Simulation summary

Cr5Ir (P4/mmm) / PBEsol / lattice constant a 2.816 Å / lattice constant c 8.833 Å / density 10.72 g/cm³ / mean distance to the nearest neighbour 2.438 Å / shortest distance from Cr to its first shell of neighbours 2.397 Å / longest distance from Cr to its first shell of neighbours 2.816 Å
In3Ga2BSb6 (No. 156) / r²SCAN / lattice constant a 4.395 Å / lattice constant c 21.72 Å / density 5.600 g/cm³ / mean distance to the nearest neighbour 2.626 Å / shortest distance from In to its first shell of neighbours 2.764 Å / longest distance from In to its first shell of neighbours 2.824 Å
Hf4O (No. 221) / r²SCAN / lattice constant a 4.482 Å / density 13.47 g/cm³ / mean distance to the nearest neighbour 2.426 Å
Sr2ZrIrO6 (C2/m) / r²SCAN / lattice constant a 9.844 Å / lattice constant b 5.677 Å / lattice constant c 5.738 Å / density 7.054 g/cm³ / mean distance to the nearest neighbour 2.116 Å / β of the conventional cell 125.5 °
CaSn2S3 (No. 164), at a pressure of 4.5 GPa / HSE06 / lattice constant a 4.000 Å / lattice constant c 9.900 Å / density 4.522 g/cm³ / mean distance to the nearest neighbour 2.822 Å / shortest distance from Ca to its first shell of neighbours 2.799 Å / longest distance from Ca to its first shell of neighbours 2.799 Å
MnGeO2 (Cmc21), -1% biaxial strain in the (010) plane / r2SCAN+rVV10 / lattice constant a 3.006 Å / lattice constant b 14.95 Å / lattice constant c 4.661 Å / density 5.061 g/cm³ / mean distance to the nearest neighbour 1.924 Å / shortest distance from Ge to its first shell of neighbours 1.892 Å
Ca5P8 (C2/m) / HSE06 / lattice constant a 6.915 Å / lattice constant b 11.89 Å / lattice constant c 7.490 Å / density 2.544 g/cm³ / mean distance to the nearest neighbour 2.445 Å / β of the conventional cell 108.2 ° [experiment: a = 6.899, b = 11.883 Å (experimental cell quoted from ICSD 74854, on the paper's own axes)]
C4H8N10O8 (No. 2), (010) plane strained biaxially by +1.6% / r2SCAN+D3(BJ) / lattice constant a 5.858 Å / lattice constant b 7.263 Å / lattice constant c 8.312 Å / density 1.865 g/cm³ / mean distance to the nearest neighbour 1.198 Å / shortest distance from C to its first shell of neighbours 1.312 Å [experiment: C4H8N10O8 (P-1): a = 5.769, b = 7.321, c = 8.406 Å (single crystal, 296 K, single-crystal X-ray diffraction, on the paper's own axes)]
MgHg7S4Se4 (No. 156) / r²SCAN / lattice constant a 4.263 Å / lattice constant c 27.92 Å / density 7.077 g/cm³ / mean distance to the nearest neighbour 2.591 Å / shortest distance from Se to its first shell of neighbours 2.590 Å / longest distance from Se to its first shell of neighbours 2.695 Å
C4H9NO4S (No. 7) / HSE06+D3 / lattice constant a 6.887 Å / lattice constant b 4.815 Å / lattice constant c 12.14 Å / density 1.550 g/cm³ / mean distance to the nearest neighbour 1.145 Å / β of the conventional cell 117.2 °
CdSr2RhO5 (No. 71), (001) plane strained biaxially by -2.25% / r²SCAN / lattice constant a 3.628 Å / lattice constant b 5.790 Å / lattice constant c 11.77 Å / density 6.320 g/cm³ / mean distance to the nearest neighbour 2.148 Å / shortest distance from Cd to its first shell of neighbours 2.719 Å
Ca2In (Cmcm) / r²SCAN (remark: doubtful: the cell's symmetry or starting geometry may have kept it from a lower structure) / lattice constant a 3.856 Å / lattice constant b 18.52 Å / lattice constant c 5.550 Å / density 3.267 g/cm³ / mean distance to the nearest neighbour 3.299 Å / shortest distance from In to its first shell of neighbours 3.298 Å
CsK2RhO2 (No. 139) / HSE06 / lattice constant a 5.388 Å / lattice constant c 9.943 Å / density 3.981 g/cm³ / mean distance to the nearest neighbour 2.375 Å / shortest distance from Cs to its first shell of neighbours 3.095 Å / longest distance from Cs to its first shell of neighbours 3.095 Å
Fe6In2SnSb (P-6m2), no spin / r²SCAN / lattice constant a 4.205 Å / lattice constant c 9.943 Å / density 8.783 g/cm³ / mean distance to the nearest neighbour 2.431 Å
TaMoCN (No. 156), (0001) plane strained biaxially by +1% / r²SCAN / lattice constant a 2.965 Å / lattice constant c 22.89 Å / density 11.55 g/cm³ / mean distance to the nearest neighbour 2.209 Å / shortest distance from N to its first shell of neighbours 2.181 Å / longest distance from N to its first shell of neighbours 2.265 Å
Mn2Fe3Sn3 (Pmmm) / PBEsol / lattice constant a 3.778 Å / lattice constant b 3.894 Å / lattice constant c 7.978 Å / density 8.963 g/cm³ / mean distance to the nearest neighbour 2.640 Å